[HISS] EuOF (space group R-3m): net spin moment = 2.00 μB per atom
[HSE] CoCuNi (space group Imm2, no. 44) (remark: doubtful: it relaxed to a cell whose proportions differ from the given one's by over 8%): net spin moment = 0.96 μB per atom
[r²SCAN] Ca2CoPt3 (space group R-3m, no. 166) (remark: not the ground state): net spin moment = 0.32 μB per atom
[r²SCAN] Co2FeIr6 (space group P-31m, no. 162) (remark: not the ground state): net spin moment = 0.76 μB per atom
[HISS] XA-type CoFe2Si (remark: doubtful: the run may have ended in a false, metastable or unconverged electronic or spin state): net spin moment = 1.74 μB per atom; vs expt.: saturation moment per atom 1.248 μB (inverse Heusler Xa (Hg2CuTi type))
[DFT-LDA] CoFe6Ni3 (space group Amm2, no. 38): net spin moment = 1.61 μB per atom
[GGA-PBEsol] Ce3FeN (space group Pm-3m) (remark: not the ground state): net spin moment = 0.30 μB per atom
[rSCAN] Se2Te2VZr (space group P3m1, no. 156): net spin moment = 0.20 μB per atom
[HISS] Cl6Fr2Mn (space group Fm-3m, no. 225): net spin moment = 0.33 μB per atom
[GGA-PBEsol] CrMoPd8 (space group P4/m, no. 83) (remark: not the ground state): net spin moment = 0.27 μB per atom
[PBEsol+U+SOC] Gd2PtRu3 (space group R-3m, no. 166): net spin moment = 2.30 μB per atom
[WC] cobalt metal (space group Pm-3n, no. 223): net spin moment = 1.67 μB per atom; vs expt.: Co (P63/mmc): saturation moment per atom 1.71 μB (298 K)
[GGA-PBEsol] C2Cr2Sr (space group I4/mmm, no. 139): net spin moment = 0.00 μB per atom
[HSE] FeNNi2Zn (space group P4/mmm, no. 123) (remark: doubtful: the cells may be in different spin or electronic states, so their differences needn't come from the stated change): net spin moment = 0.55 μB per atom
[HSE] Mn3Pt (space group R-3m, no. 166) (remark: doubtful: the cells may be in different spin or electronic states, so their differences needn't come from the stated change): net spin moment = 2.94 μB per atom
[DFT-LDA] O6RuSrTe (space group P312, no. 149): net spin moment = 0.22 μB per atom